First-principles data

We ran r2SCAN meta-GGA on a H interstitial in tetragonal TiScC2 (I4_1/amd) (remark: in a cell of 16 atoms) and found that its single-atom hydrogen binding energy in the host is 0.20 eV and its V(host + one H atom) − V(host) is 2.5 Å³.

We ran r2SCAN meta-GGA on the (310) surface of cubic Pd12Ta (Im-3) and found that its surface energy is 1.66 J/m^2.

When the (310) surface of tetragonal Pd2Y3 (P4/mbm) is calculated with r2SCAN meta-GGA, the surface energy is 1.10 J/m^2.

We ran HSE06 hybrid DFT on monoclinic tungsten sulfide selenide (Pc) and found that its computed E_g is 1.49 eV. In the lab, WSeS (P3m1) shows an optical gap of 1.84 eV (film, 1 layer, photoluminescence band centre).

When monoclinic RuLaCa2O6 (Pc) is calculated with r2SCAN meta-GGA, the largest site-resolved magnetic moment is 1.60 Bohr magnetons, the saturation magnetisation μ_0M_s is 0.00 T and the energy by which FM order is favored over the best competing order is -15 meV per magnetic atom.

When a He interstitial in tetragonal ZnMg2N2 (I4/mmm) is calculated with r2SCAN meta-GGA, the single-atom helium binding energy in the host is -0.24 eV, the V(host + one He atom) − V(host) is 1.1 Å³ and the change in total magnetic moment of the cell on adding one He atom is 0.00 Bohr magnetons.

When tetragonal WTiGe2Sb2 (P4mm) is calculated with r2SCAN meta-GGA, the volume is 18.4 Å³/atom.

When Ba2WRe2O12 (P-1) is calculated with r2SCAN meta-GGA, the formation energy per atom is -2.42 eV per atom.